First-principles data

Cd₄SSe₂Te (space group Amm2) by PET-OMat-S+D3(BJ) (machine-learned potential) → G_Hill 12.07 GPa, modulus of elasticity (Hill average) 33.39 GPa, Poisson's ratio (Voigt–Reuss–Hill average) 0.383, polycrystalline longitudinal elastic wave velocity v_l 3.423 km/s, v_t (polycrystal) 1.488 km/s, Debye temperature Θ_D from the average sound velocity 162.5 K
LiO (space group P42/mnm), -2% biaxial strain in the (001) plane by DFT (r2SCAN) → calculated direct band gap 4.112 eV; vs lab value: unstrained LiO (P63/mmc): optical gap = 3.0 eV (powder, 295 K, UV/Vis diffuse reflectance)
rubidium cadmium indium bromide (RbCdInBr₆) (space group P312) by DFT (PBEsol) (remark: doubtful) → harmonic mean of the directional hole effective masses 3.711 m_0
intermetallic SrLaAgIn (space group F4̄3m) by DFT-LDA → bulk modulus B_0 50 GPa
intermetallic TaVIr₂ (space group I4̄m2) by DFT (r2SCAN) → frequency of the lowest Γ-point optical mode (negative values denote imaginary frequencies) 110.6 cm-1
intermetallic Be₂Ta (space group P6/mmm) by DFT (PBEsol) → mean atomic volume 11.2 Å³/atom
Ba2ZrSnO6 (space group I4/m) by PET-OMAD-S (machine-learned potential) → elastic modulus C44 84.84 GPa, Poisson's ratio (Voigt–Reuss–Hill average) 0.253, polycrystalline longitudinal elastic wave velocity v_l 6.346 km/s, v_t (polycrystal) 3.651 km/s, Debye temperature Θ_D from the average sound velocity 497.2 K
intermetallic ZnSc₃Ru₂ (space group P4/mmm) by DFT (r2SCAN) → mean atomic volume 17.1 Å³/atom
InBa₂O₃Br (space group P4/nmm), (001)-plane biaxial strain: -2% by PBEsol+D3(BJ) → strain energy 8.173 meV/atom, mean biaxial stress (tension positive) -3.435 GPa
Ca2CdZnTe4 (space group I-4) by DFT (r2SCAN) → calculated density 4.249 g/cm³, average nearest-neighbor distance 2.790 angstrom, lattice parameter a 6.891 angstrom, unit-cell parameter c 12.65 angstrom, ⟨d⟩ from the Ca site to its 4 NNs 3.067 angstrom
B₅AlP₄As₂ (space group P3m1) by PET-MAD-S 1.6 (machine-learned potential) → frequency of the lowest Γ-point optical mode (negative values denote imaginary frequencies) 80.59 cm-1
calcium hafnium nitride (CaHfN₂) (space group I4̄2d) by hybrid DFT (HSE06) (remark: doubtful: it includes the strain energy of another functional's geometry) → E_f -1.43 eV/atom